First-principles data

crystal; symmetry; method; volume per atom [Å^3/atom]; observed
Hg₃AsS₄Br; #186; HSE06; 27.0; -
Zr₅Ge₃; #193; rev-vdW-DF2; 19.6; -
BaPd(IO₃)₄; #1; AM05; 17.1; volume = 16.60 Å³/atom (293 K, diffraction)
1T-TiSe₂; -; r2SCANh; 23.2; volume = 21.80 Å³/atom (diffraction)
LiN₃; #12; AM05; 11.2; -
BaIn₂O₄; #14; BEEF-vdW; 15.5; volume = 14.68 Å³/atom (diffraction)
C15 ZrV2; Fd-3m; rev-vdW-DF2; 16.2; volume = 17.23 Å³/atom (diffraction)
Rb2TeI6; Fm-3m; HSE06; 46.0; -
Li₂WO₃(TeO₃); #14; HSE06; 12.3; volume = 12.21 Å³/atom (293 K, diffraction)
alpha-CaSiN₂; -; PBEsol; 12.0; volume = 12.11 Å³/atom (150 K, diffraction)
spinel ZnGa2O4; Fd-3m; optB86b-vdW; 10.6; -
rock-salt EuO; -; r2SCANh; 16.4; volume = 17.01 Å³/atom (diffraction)
MnPd; #221; r2SCANh; 14.9; volume = 15.63 Å³/atom (diffraction)
rock-salt YbP; -; HSE06; 22.3; volume = 21.39 Å³/atom (diffraction)
Cs₂PdSe₈; #142; rVV10; 33.6; -
marcasite-type RuSb₂; #58; B3LYP; 22.3; volume = 21.05 Å³/atom (diffraction)